First-principles data

NaBC$_{4}$O$_{8}$ [P4/nbm] | r2SCAN meta-GGA | average volume per atom 11.4 Å³/atom; vs measured: NaBC4O8 (Cmcm): volume = 11.74 Å³/atom (295 K, diffraction)
eta-Hf$_{3}$N$_{2}$ [R$\bar{3}$m] | r2SCAN meta-GGA | average volume per atom 13.9 Å³/atom
Hf2Se3S3 [Pm] | r²SCAN+D4 | average volume per atom 22.0 Å³/atom
AuGaSiSe4 [I-4] | r2SCAN meta-GGA | average volume per atom 25.0 Å³/atom
Hg$_{2}$MoO$_{2}$F$_{4}$ [C2] | r²SCAN+rVV10 | average volume per atom 15.8 Å³/atom
hexagonal LiCdBO$_{3}$ | r²SCAN+rVV10 | average volume per atom 10.7 Å³/atom; vs measured: volume = 10.88 Å³/atom (diffraction)
In(ClO2)3 [R32] | r2SCAN meta-GGA | average volume per atom 20.0 Å³/atom
Mg2ZnP2 [P2/m] | r2SCAN meta-GGA | average volume per atom 18.3 Å³/atom
half-Heusler HfRhSb [F-43m] | r2SCAN meta-GGA | average volume per atom 20.5 Å³/atom
Ca$_{4}$MgRh$_{6}$Sb$_{6}$ [Im$\bar{3}$m] | r2SCAN meta-GGA | average volume per atom 20.8 Å³/atom
Lu$_{2}$TaMoC$_{4}$ [R$\bar{3}$m] | r2SCAN meta-GGA | average volume per atom 12.1 Å³/atom
Ca(SCN)2 [C2/m] | r²SCAN+rVV10 | average volume per atom 19.0 Å³/atom; vs measured: Ca(SCN)2 (C2/c): volume = 17.37 Å³/atom (diffraction)